In the lab, HfNa2Si2O7 (P-1) shows a volume of 12.39 Å³/atom (293 K, diffraction). Within r²SCAN, HfNa<sub>2</sub>Si<sub>2</sub>O<sub>7</sub> in No. 2 is found to have a volume of 12.4 Å³ per atom.